* intermetallic BaMgIr (P4/nmm): r2SCAN+rVV10 volume 24.8 Å3/atom
* 1T-CrTe2: r2SCAN+D4 volume 26.1 Å3/atom
* Ti4Cd4InB6 (titanium cadmium indium boride) (P3m1): DFT (PBEsol) volume 13.2 Å3/atom
* PbSnO4 (lead tin oxide) (Pbcn): r2SCAN meta-GGA volume 12.9 Å3/atom
* langbeinite (K2Mg2S3O12): r2SCAN meta-GGA volume 12.9 Å3/atom [lab value: volume 12.84 Å³/atom (diffraction)]
* TaTe2 (tantalum telluride) (P-1): r2SCAN+D4 volume 28.1 Å3/atom [lab value: TaTe2 (C2/m): volume 26.32 Å³/atom (diffraction)]
* K2VMo7S16 (potassium vanadium molybdenum sulfide) (P1): r2SCAN meta-GGA volume 23.1 Å3/atom
* Y3BiO6 (yttrium bismuth oxide) (R-3): r2SCAN+rVV10 volume 15.4 Å3/atom
* V8Nb7AsO32 (P1): r2SCAN+U volume 10.6 Å3/atom
* Cs2InBTe5 (Cc): r2SCAN+rVV10 volume 39.6 Å3/atom
* Ga7P7H3Cl3 (Pmn2_1): r2SCAN+rVV10 volume 19.7 Å3/atom
* rhombohedral C60 polymer (C) (R-3m): r2SCAN+rVV10 volume 9.9 Å3/atom [lab value: volume 9.95 Å³/atom (diffraction)]
* Sr8Ru15As16 (P-4m2): r2SCAN meta-GGA volume 20.2 Å3/atom
* Ba2ZnNiO5 (Imma): r2SCAN+U volume 14.3 Å3/atom
* LiB26N26 (P-1): r2SCAN+D4 volume 8.7 Å3/atom
* In16OsMo7O48 (indium osmium molybdenum oxide) (Cmmm): r2SCANh volume 12.2 Å3/atom
* BeAg2SiSe2S2 (C2): r2SCAN+rVV10 volume 20.3 Å3/atom
* Sn2MoO7 (tin molybdenum oxide) (P2_1/c): r2SCAN+rVV10 volume 12.0 Å3/atom
* Ti2CN (R-3m): DFT (PBEsol) volume 9.6 Å3/atom
* Cs3RbTe (cesium rubidium telluride) (Pm-3m): r2SCAN+rVV10 volume 84.6 Å3/atom
* ScCu2Si2 (I4/mmm): DFT-LDA volume 13.8 Å3/atom
* B2 CuSc (Pm-3m), nonmagnetic calculation: r2SCAN+rVV10 volume 16.8 Å3/atom [lab value: CuSc (Pm-3m): volume 17.26 Å³/atom (diffraction)]
* W3Al2Li2TeO16 (P1): r2SCAN meta-GGA volume 10.3 Å3/atom
* As2Se3 (C2/m): r2SCAN+rVV10 volume 24.2 Å3/atom [lab value: volume 23.13 Å³/atom (diffraction)]
* K2Sc6S9 (P-31m): r2SCAN meta-GGA volume 22.3 Å3/atom
* V7Nd8SiO32 (I222): r2SCAN meta-GGA volume 14.4 Å3/atom
* TlSr2NbO6 (thallium strontium niobium oxide) (P2_1/c): DFT (PBEsol) volume 13.8 Å3/atom
* intermetallic BaTi28Tc26Pd4 (P4/mmm): r2SCAN meta-GGA volume 15.6 Å3/atom
* Ni2Co3Ge3B (P6_3/mcm), nonmagnetic calculation: r2SCAN meta-GGA volume 11.0 Å3/atom
* KNaSr2Ti2Ta2N8 (P4/nmm): r2SCAN meta-GGA volume 15.3 Å3/atom
* intermetallic Cs2Ni3In5 (R-3m): r2SCAN+rVV10 volume 34.1 Å3/atom
* intermetallic ErScNi (I4_1/amd): r2SCAN meta-GGA volume 19.9 Å3/atom